{"compound": "ordered AlP0.5As0.5", "space_group": "Cm, No. 8", "system": "Cd replacing Al (CdAl) (site 5 of 6), 5.56% Cd", "method": "r2SCAN", "lattice constant a [Å]": 17.29, "lattice constant b [Å]": 3.929, "lattice constant c [Å]": 7.940, "mean distance from the doped site to its 4 nearest neighbours [Å]": 2.577, "change in volume per atom [%]": 1.089}
{"compound": "hexagonal TaSi2", "system": "(0001) facet, 8.7 Å film", "method": "r2SCAN+rVV10", "remark": "doubtful: it includes the strain energy of another functional's geometry", "surface energy [J/m²]": 2.7}
{"compound": "ordered In0.6Ga0.4P0.6As0.4", "space_group": "Imm2, No. 44", "system": "(100) facet, 6.2 Å film", "method": "RPBE", "electron affinity [eV]": 4.4}
{"compound": "Ga4Al2N3P3", "space_group": "P3m1, No. 156", "system": "neutral missing P atom (VP) (site 3 of 3), 36-atom cell", "method": "PBE", "mean outward shift of the defect site's first shell of neighbours [Å]": -0.165, "largest shift of a host atom [Å]": 0.337}
{"compound": "ordered InTe0.5Se0.5", "space_group": "R3m, No. 160", "system": "2D sheet, 1 layer", "method": "PBE+D3(BJ)", "cleavage energy [J/m²]": 0.3}
{"compound": "RbCuTe", "space_group": "P4/nmm", "system": "(100) surface, 11.8 Å film", "method": "PBE", "electron affinity [eV]": 2.3}
{"compound": "TiSi", "space_group": "Cmmm, No. 65", "system": "(010) facet, 10.3 Å film", "method": "LDA", "work function [eV]": 3.9}
{"compound": "PbGe7", "space_group": "Pmm2", "system": "As substituting for Ge (site 4 of 5), 1 in 28", "method": "LDA", "density of states within about 0.4 eV of the Fermi level [states/eV per atom]": 0.135}
{"compound": "La2NiS4", "space_group": "I4/mmm", "system": "(100) surface, 7.0 Å film", "method": "PW91", "work function [eV]": 4.8}
{"compound": "RuTe2", "space_group": "Pa-3, No. 205", "system": "neutral missing Te atom (VTe), 24-atom cell, Te-rich", "method": "PBEsol", "formation energy [eV]": 4.1}
{"compound": "ordered Sc0.5Al0.5N", "space_group": "P3m1, No. 156", "method": "PBEsol", "volume [Å³ per atom]": 12}
{"compound": "wurtzite GaSb", "system": "(10-10) facet, 3.7 Å film", "method": "PET-OMAD-S (machine-learned potential)", "surface energy [J/m²]": 0.4}
{"compound": "CdI2-type FeI2", "system": "2D sheet, 1 layer", "method": "r2SCAN", "remark": "not the ground state", "density of states within about 0.2 eV of the Fermi level [states/eV per atom]": 0.890, "spin polarisation near the Fermi level [%]": -100, "largest spin moment on one atom [μB]": 3.505}
{"compound": "WSSe", "system": "neutral S-on-W antisite in a sheet, 36-atom cell, from the pure elements", "method": "PBE", "formation energy [eV]": 6.1}
{"compound": "GeSi2C2Sn", "space_group": "P3m1", "system": "neutral Si vacancy (4-fold site), 24-atom cell, from the pure elements", "method": "optB88-vdW", "remark": "doubtful: it includes the strain energy of another functional's geometry", "formation energy [eV]": 0.7}
{"compound": "In2AlP2As", "space_group": "P3m1, No. 156", "system": "(11-20) facet, 4.2 Å film", "method": "PBE", "ionization energy [eV]": 5.5}
{"compound": "TiSnS4", "space_group": "Imma, No. 74", "system": "(110) facet, 10.2 Å film", "method": "HSE06", "ionization energy [eV]": 6.9}
{"compound": "SiGe", "space_group": "C2/m", "method": "LDA", "remark": "doubtful: it includes the strain energy of another functional's geometry", "formation energy [eV per atom]": 0.0}
{"compound": "Cu3Au-type MnPt3", "system": "(111) facet, 11.2 Å film", "method": "PBEsol", "work function [eV]": 5.3}
{"compound": "rhombohedral Bi2Se3", "expt.": "band gap 0.27 eV (tetradymite, 298 K)", "method": "LDA (VWN)", "remark": "doubtful: the gap is so narrow that the bands may be crossed or inverted", "calculated band gap [eV]": 0.0}
{"compound": "Y2VPO8", "space_group": "I-4m2, No. 119", "method": "SevenNet-l3i5 (machine-learned potential)", "volume [Å³ per atom]": 13}
{"compound": "wurtzite MgO", "expt.": "MgO (Fm-3m): band gap 7.8 eV (direct)", "method": "PBEsol", "calculated widest gap near the Fermi level [eV]": 3.418, "calculated gap between filled and empty levels [eV]": 3.418}
{"compound": "monoclinic Cr5Te8", "space_group": "C2/m", "expt.": "CrTe1.6 (alloy, C2/m): saturation moment per atom 0.9231 μB (saturation magnetization)", "method": "r2SCAN", "magnetic moment [μB per atom]": 1.1}
{"compound": "ordered Sn0.875Si0.125", "space_group": "P3m1, No. 156", "system": "neutral missing Sn atom (VSn) (site 6 of 7), 32-atom cell, Si-rich", "method": "PET-OMAD-S (machine-learned potential)", "formation energy [eV]": 1.6}
{"compound": "Bi2O2Se", "space_group": "I4/mmm, No. 139", "system": "(101) facet, 3.7 Å film", "method": "LDA", "remark": "doubtful: it includes the strain energy of another functional's geometry", "surface energy [J/m²]": 0.5}
{"compound": "ThNi", "space_group": "Pnma, No. 62", "method": "PBEsol", "density of states within about 0.4 eV of the Fermi level [states/eV per atom]": 0.958}
{"compound": "Cd5Zn2SSe6", "space_group": "R3m", "system": "neutral Cd-on-Zn antisite (site 2 of 2), 42-atom cell, from the pure elements", "method": "LDA", "remark": "doubtful: it includes the strain energy of another functional's geometry", "formation energy [eV]": 0.0}
{"compound": "orthorhombic GeSe", "system": "2D sheet, 3 layers", "expt.": "GeSe (Pnma): electron affinity 4.27 eV (ionisation energy less the band gap)", "method": "optB88-vdW", "electron affinity [eV]": 3.9}
{"compound": "GeSi5N8", "space_group": "I-4", "system": "neutral Si vacancy (site 1 of 2), 28-atom cell", "method": "PBE+D3", "net spin moment of the cell [μB]": 4, "largest spin moment on one atom [μB]": 0.482}
{"compound": "gamma′-NbCo3", "system": "(111) facet, 4.1 Å film", "method": "PBEsol", "surface energy [J/m²]": 2.9}
{"compound": "CaAl2PbSi", "space_group": "P3m1, No. 156", "method": "LDA", "remark": "doubtful: it includes the strain energy of another functional's geometry", "formation energy [eV per atom]": -0.2}
{"compound": "TiAgAl2", "space_group": "P4/mmm", "system": "(110) surface, 6.1 Å film", "method": "PET-OMAD-S (machine-learned potential)", "surface energy [J/m²]": 1.5}